DFT-r2SCAN predicts that scheelite-type BaMoO4 (I41/a) (+0.75% biaxial strain in the (001) plane) has a volume per atom of 16.9 Å³/atom. Experimentally, unstrained BaMoO4 (I41/a) has a volume of 16.67 Å³/atom (298 K, diffraction). DFT-PBEsol gives calcium platinum oxide (CaPtO3) (Cmcm) a heat of formation of -1.71 eV per atom.